Crystal	Space group	System	experimental value	Method	Remark	Theoretical band gap E_g [eV]
Cu2Cd3P10	R3m, rhombohedral	uniaxial [1-100] strain of +0.5%	-	DFT-PBEsol	-	0.83
CdTe (cadmium telluride)	-	-	band gap 1.5 eV (bulk)	GW (G0W0@PBE)	-	1.51
Ga2TeSe	Fmmm	-	GaTe0.5Se0.5 (alloy, monoclinic, C2/m): band gap 1.8 eV (nanostructure, photoluminescence)	DFT-PBE	doubtful: the gap is so narrow that the bands may be crossed or inverted	0.04
Ir2WTiO8	Pm, monoclinic	-	-	DFT-HSE06	-	0.00
Y6ScAlN8	C2/m, monoclinic	-	-	DFT-PBE	-	0.20
InGa2Al3N6	Cm, monoclinic	uniaxial [100] strain of -1.5%	-	GW (G0W0@PBEsol)	-	3.72
Cs2AgBiIBr5	I4mm, tetragonal	P = 4 GPa	-	HSE06@PBE	-	1.59
WMoS2Se2	P3m1, trigonal	-	WMoS2Se2 (alloy, P63/mmc): optical gap 1.74 eV (nanostructure, UV-Vis absorbance)	GW (G0W0@PBEsol)	-	1.14
Bi2O2Te (bismuth oxytelluride)	R3m, rhombohedral	-	-	HSE06@PBE	-	0.59
orthorhombic thallium iodide	-	-	band gap 2.8 eV	GW (G0W0@PBE)	-	3.02
Ga3AlN4	Pm, monoclinic	biaxial ε_∥ = -2.25%, (001) plane	Al0.25Ga0.75N (alloy, amorphous): optical gap 4.1 eV (film, from transmission cutoff near 300 nm, UV-visible transmission)	HSE06@PBE	-	3.90
Li2MnTa3O8	R3m, rhombohedral	uniaxial [0001] strain of +2%	-	DFT-PBE	-	0.00
PbSnCSe	R3m	at 2 GPa	-	DFT-HSE06	-	0.67
K2Na3Ag3Se4	Cm, monoclinic	-	-	revTPSS	-	1.11
Fe2Co2PtNi	P4/mmm	-	-	DFT-PBE	-	0.00
MoVC2	Pmma	+0.5% biaxial strain in the (010) plane	-	vdW-DF-cx	-	0.00
AuAg2	P-3m1, trigonal	-	-	rSCAN	-	0.00
ScPb2TaO6	Amm2	-	-	HSEsol	-	3.87
Rb3Cl2Br	P-6m2, hexagonal	uniaxial [0001] strain of +1.2%	-	HSE06@PBE	-	5.30
Na2Zn2SiSe	P4mm, tetragonal	biaxial ε_∥ = +3%, (001) plane	-	DFT-PBEsol	doubtful: the gap is so narrow that the bands may be crossed or inverted	0.08
Co4HfZrSi4	Cmmm, orthorhombic	P = 10 GPa	-	DFT-PBEsol	-	0.00
wurtzite zinc selenide	P63mc, hexagonal	-	band gap 2.8 eV (wurtzite, 300 K, direct)	HSE06@PBE	-	2.40
PbZrN2	P3m1, trigonal	P = 6 GPa	-	LDA (VWN)	-	0.35
Si7C3	Imm2, orthorhombic	P = 4 GPa	-	DFT-PBEsol	-	0.00
AuAlTeSe	Pmm2	-	-	PBE0	-	0.20
epsilon-lutetium sulfide	-	-	band gap 3.18 eV (corundum)	DFT (LDA)	-	2.27
ZnSiN2 (zinc silicon nitride)	R3m, rhombohedral	-	-	GW (G0W0@PBE)	-	1.81
Sn2SbAsTe5	P3m1	-	-	DFT-PBE	doubtful: the gap is so narrow that the bands may be crossed or inverted	0.09
HfTiSi2	P21/m	+1.2% biaxial strain in the (001) plane	-	DFT-PBEsol	-	0.00
GaAs (gallium arsenide)	-	-	band gap 1.42 eV (zincblende, 300 K, spectroscopic ellipsometry)	WC	doubtful: the gap is so narrow that the bands may be crossed or inverted	0.03
LaPb3	Pm-3m, cubic	-	band gap 0 eV (a metal, no gap)	AM05	-	0.00
theta-alumina	-	P = 2.5 GPa	Al2O3 (θ, C2/m) at ambient pressure: band gap 7.4 eV	HSE06@PBE	-	6.50